Computed values

In3AlSb4 (space group R3m) / HSE06 hybrid DFT / volumetric mass density 5.307 g/cc / mean nearest-neighbour (NN) spacing 2.768 Å / unit-cell parameter a 4.561 Å / unit-cell parameter c 44.73 Å / mean distance d_avg of the 4 nearest atoms from the Sb site 2.795 Å
Mg₄CdS₄Se (space group #119), -3% biaxial strain parallel to (110) / HSE06 hybrid DFT / calculated lowest direct band-gap energy E_dir 3.605 eV
calcium metaniobate (space group #12), -1% biaxial strain parallel to (001) / DFT (PBEsol) / minimum optical phonon frequency ω_min at the Γ point (imaginary modes negative) 142.4 cm⁻¹ / mean clamped-ion dielectric constant 4.294 / isotropically averaged refractive index n(λ → ∞) 2.072; vs measured: unstrained CaNb2O6 (Pbcn): refractive index = 2.19 (along c, immersion in S-Se melts)
PbZr₂HfO₈ (space group #121), under 5 GPa / r2SCAN meta-GGA / (V − V0)/V0 -2.570 %
Zn₃BaO₄ (space group #65) / MACE-MPA-0 (machine-learned potential) (remark: without LO-TO splitting) / highest Γ-point phonon frequency 565 cm⁻¹
In₃AuAs₂Te₂ (space group #115), under 2 GPa / PBEsol+D4 / calculated bandgap 0.00 eV
AlGaIn₂P₄ (space group #8), (100) plane strained biaxially by -3.6%, remaining dimensions unchanged / HSE06 hybrid DFT / calculated lowest direct band-gap energy E_dir 2.056 eV
PtNiCa₂N (space group #123) / PET-OMat-S (machine-learned potential) / V/N 17.7 Å³/atom
Fr2MoOBr5 (space group I4mm), on the lattice of Fr2MoOCl5 / HSE06 hybrid DFT / mean nearest-neighbour (NN) spacing 2.639 Å / d_avg (Br site to first-shell neighbours) 2.586 Å
rock-salt hafnium(III) nitride, +3.6% [001]/[110] shear strain / DFT (PBEsol) / density of electronic states g(E) within roughly 0.2 eV on either side of the Fermi level 0.292 states/eV per atom / Fermi-surface average of vF 11.05 10⁵ m/s / strain energy Es 5.979 meV per atom / shear stress 4.564 GPa
Bi₃GaAl₂Rb₃H₃ (space group #146), +3% strain along the [11̄00] axis, no transverse cell relaxation / DFT (PBEsol) / strain energy Es 4.470 meV per atom / uniaxial stress (tension positive) 1.686 GPa
Cu₂La₂GeSi (space group #99), in the unit cell of La₂Ru₂GeSi / DFT (PBEsol) / density of electronic states g(E) within roughly 0.2 eV on either side of the Fermi level 0.627 states/eV per atom / Drude ħω_p (rms average over x, y and z) 2.552 eV / in-plane Drude plasma frequency 2.956 eV / c-axis unscreened plasma energy 1.436 eV / ⟨ρλ⟩ (orientational average) 32.02 10⁻¹⁶ Ω m² / (ρλ)_ab 24.97 10⁻¹⁶ Ω m²